Computed values

| compound | space group | case | theory | remark | highest zone-center phonon [cm-1] | experimental value |
|---|---|---|---|---|---|---|
| CdO (cadmium oxide) | Fm-3m | +1.6% biaxial strain in the (001) plane | r2SCAN meta-GGA | without LO-TO splitting | 309 | unstrained CdO (rocksalt, Fm-3m): highest zone-centre phonon 262 cm⁻¹ (infrared measurements) |
| Ti4RuAlC2 | P-6m2 | - | DFT (PBEsol) | without LO-TO splitting | 640 | - |
| La4Lu2O9 | P-3m1 | - | DFT (PBEsol) | without LO-TO splitting | 553 | - |
| Hg5S2Se3 | Imm2 | - | DFT (PBEsol) | without LO-TO splitting | 264 | - |
| CuHf2P3 | P-4m2 | - | DFT (PBEsol) | without LO-TO splitting | 333 | - |
| ScPdAg | Cmcm | +4.5% shear strain between [010] and [100] | r2SCAN meta-GGA | without LO-TO splitting | 243 | - |
| Zn2SiO4 (zinc silicate) | I-42d | at 9 GPa | r2SCAN meta-GGA | without LO-TO splitting | 974 | - |
| KSrBi | F-43m | - | r2SCAN meta-GGA | without LO-TO splitting | 125 | - |